Computed values

orthorhombic YMn2Co4Ge6 (Cmmm) / r²SCAN / density 7.86 g/cm³ / energy above competing phases 85 meV/atom / cohesive energy 4.31 eV/atom / states at Fermi level 0.38 per eV per atom
antifluorite Mg2Ge (Fm-3m) / QSGW / calculated band gap 0.80 eV [experiment: band gap = 0.55 eV (polycrystal, thermal gap, extrapolated to 0 K)]
tetragonal ThOTe (P4/nmm) / HSE / calculated least direct gap 1.42 eV / calculated band gap with spin-orbit coupling 1.06 eV [experiment: optical gap = 1.45 eV (at an unstated temperature, by optical absorption, on a single crystal)]
tetragonal ordered Ge0.5Si0.5S2 (I-4) / r²SCAN / net moment 0.00 μB per atom